Simulation summary

[PET-OMat-S (machine-learned potential)] Ta2RuC in P63/mmc, external pressure of 15 GPa: volume = 13.2 Å³ per atom
[PET-MAD-S 1.6 (machine-learned potential)] Sc2Ru4GaZn in P4/mmm: elastic constant C44 = 69.39 GPa, Poisson's ratio (Hill average) = 0.353, longitudinal speed of sound in a polycrystal = 5.278 km/s, transverse speed of sound in a polycrystal = 2.514 km/s, elastic Debye temperature = 342.5 K
[PET-OMAD-S (machine-learned potential)] InGaPAs in Pmm2, -1.6% (001) biaxial strain: volume = 23.6 Å³ per atom
[SevenNet-l3i5 (machine-learned potential)] MgTiNi4 in F-43m, fixed MgZrNi4 cell: bulk modulus = 116 GPa
[GGA-PBEsol] BaPdO3 in P63/mmc: volume = 14.5 Å³ per atom
[MACE-MPA-0 (machine-learned potential)] Ga4Al2As3Sb3 in P3m1, -3% (0001) biaxial strain: energy relative to the unstrained cell = 17.79 meV/atom, mean in-plane stress, positive in tension = -3.690 GPa
[PET-OMat-S (machine-learned potential)] BaYSi4 in P6/mmm: bulk modulus = 62 GPa
[rSCAN] potassium chloroplatinate (K2PtCl6) in P4/mnc: volume = 25.8 Å³ per atom [measured: K2PtCl6 (Fm-3m): volume = 24.95 Å³/atom (8 K, diffraction)]